First-principles data

revTPSS run on tetragonal NdB4 (P4/mbm, tetragonal) finished: formation energy = -0.62 eV atom⁻¹; vs experimental value: formation enthalpy = -266 kJ/mol (give or take 0.016, at 298 K)
G0W0 and the Wannier-Mott model, for the lowest exciton, which may be dark or indirect run on marcasite-type RuAs2, on the r2SCAN structure (remark: estimated for the indirect exciton, with the direct one at 1.09 eV, and with the binding by the Wannier–Mott model) finished: calculated optical gap E_opt = 0.83 eV; vs experimental value: band gap = 0.8 eV
SCAN run on tetragonal KCuF3 (I4/mcm, tetragonal) finished: a = 5.792 angstrom, lattice constant c = 7.812 angstrom; vs experimental value: a = 5.855, c = 7.85 Å (tetragonal distorted perovskite, 298 K, larger tetragonal cell, X-ray powder diffraction)
BEEF-vdW run on FeSi-type CoSi finished: spin moment per Co atom = 0.00 Bohr magnetons
DFT-PBE run on tetragonal Fe2B (I4/mcm) finished: magnetic moment = 1.22 μB per atom; vs experimental value: saturation moment per atom = 1.27 μB (0 K, absolute saturation)
rev-vdW-DF2, Reuss's bound, as under hydrostatic pressure run on NASICON-type RbTi2(PO4)3 finished: bulk modulus B_0 = 113 GPa; vs experimental value: bulk modulus = 104 GPa (R-3c, single crystal, high-pressure single-crystal XRD)
HSE06 with spin-orbit coupling run on tetragonal HgCl (I4/mmm, tetragonal), on the r2SCAN+rVV10 structure finished: calculated E_g = 3.32 eV; vs experimental value: band gap = 3.5 eV
r²SCAN+rVV10 run on orthorhombic LuFeO3 (Pnma) finished: cell volume per atom = 10.8 Å³/atom; vs experimental value: volume = 10.94 Å³/atom (diffraction)